Calculated properties

Fr$_2$AgScBr$_2$Cl$_4$ [I4/mmm] was studied in PBE0, where its computed energy gap equals 5.15 eV.
Cu2Al3GaO8 [R-3m] was studied in PBEsol, where its computed energy gap equals 0.00 eV.
BaIn$_2$ [Fd$\bar{3}$m] was studied in HSE06, where its computed energy gap equals 0.00 eV.
OsGa$_3$ [P4$_2$/mnm] was studied in HSE06, where its computed energy gap equals 1.18 eV.
Rb2PdF6 [P-3m1] was studied in DD-r2SCANH, where its computed energy gap equals 7.44 eV.
Within HSE06, Be$_4$CdTe$_5$ [I$\bar{4}$m2] (uniaxial [001] strain of +1.6%) (remark: doubtful: the k-points may have missed a band edge, or a crossing of bands) is found to have a computed energy gap of 2.53 eV.
LiAuGe$_2$ [P$\bar{6}$m2] was studied in HSE06, where its computed energy gap equals 0.28 eV.
Within r2SCAN+D3(BJ)+SOC, K$_2$BaSnI$_6$ [R3] (uniaxial [11$\bar{2}$0] strain of -0.8%) is found to have a computed energy gap of 2.96 eV.
Within r2SCAN+SOC, MgLa$_2$Y [P4mm] is found to have a computed energy gap of 0.00 eV.
TaNiSi [P$\bar{6}$2m] was studied in HSE06, where its computed energy gap equals 0.00 eV.
In5GaP5As [P3m1] (+2% biaxial strain in the (11-20) plane, other dimensions held) was studied in PBEsol0, where its computed energy gap equals 1.24 eV.
Within HISS, Al$_5$PAs$_4$ [R3m] (fixed Ga$_5$PAs$_4$ cell) is found to have a computed energy gap of 2.34 eV.
Bi2SeO6 [Ccce] was studied in evGW@r2SCAN, where its computed energy gap equals 3.89 eV.
Within HSEsol, Rb$_2$TeBr$_4$I$_2$ [C2/m] is found to have a computed energy gap of 2.20 eV.
Within HSE06, In$_2$MnZnF$_6$ [Fm$\bar{3}$m] (+2% (110) biaxial strain) is found to have a computed energy gap of 3.75 eV.
Within HSEsol, V$_4$WRu [Cmmm] (-3% (001) biaxial strain) is found to have a computed energy gap of 0.00 eV.
Sr$_4$AsSe$_2$I [P2/m] was studied in r2SCAN, where its computed energy gap equals 0.92 eV.
1T-TiTe$_2$ [P$\bar{3}$m1] ([1$\bar{1}$00]–[0001] shear strain: +4.5%) was studied in r2SCAN+D3(BJ), where its computed energy gap equals 0.00 eV. As measured, unstrained TiTe2 (P-3m1) has a band gap of 0 eV (metallic, no gap).
Within r2SCAN+D3(BJ), HfZr$_2$S$_2$Se$_2$Te$_2$ [Cm] is found to have a computed energy gap of 0.00 eV.
Within PBEsol, Ag2ZnGeS4 [Pc] is found to have a computed energy gap of 0.97 eV. Measurements on Ag2ZnGeS4 (phase not stated) find a band gap of 2.5 eV (powder).
Within rVV10, SnGe$_3$Se$_3$Te [Pm] (-0.8% (001) biaxial strain) is found to have a computed energy gap of 0.51 eV.
Within HSE06, Zn$_4$AsPN$_6$ [Cm] (-1% (010) biaxial strain) is found to have a computed energy gap of 3.65 eV.
Within HSE06, Ga$_7$As$_4$Sb$_3$ [R3m] (pressurized to 2 GPa) is found to have a computed energy gap of 0.32 eV.
Al$_6$P$_5$As [P$\bar{4}$m2] was studied in RS-DDH, where its computed energy gap equals 2.11 eV.
Within HSE06, Sc$_2$C [P$\bar{3}$m1] (+1% (0001) biaxial strain) is found to have a computed energy gap of 0.00 eV.
chalcostibite CuSbS$_2$ (biaxially strained by -1.5% in the (001) plane, cell otherwise fixed) was studied in HSE06, where its computed energy gap equals 1.66 eV. When unstrained CuSbS2 (Pnma) is measured, the band gap is 1.5 eV.
Within HSEsol, MgInBi [F$\bar{4}$3m] (remark: doubtful: the gap is so narrow that the bands may be crossed or inverted) is found to have a computed energy gap of 0.03 eV.
Within HISS, Hg$_4$AsP$_7$ [P1] is found to have a computed energy gap of 2.16 eV.
LiCuGa$_2$Se$_4$ [I$\bar{4}$2m] was studied in DSH, where its computed energy gap equals 2.16 eV.
Within WC, KLiS [P4/nmm] (fixed RbLiS cell) is found to have a computed energy gap of 2.77 eV.
Within revPBE0, ZnCdTe$_2$ [Cm] is found to have a computed energy gap of 2.38 eV.
Within HSE06, Ga6As5Sb [Pmm2] is found to have a computed energy gap of 0.97 eV.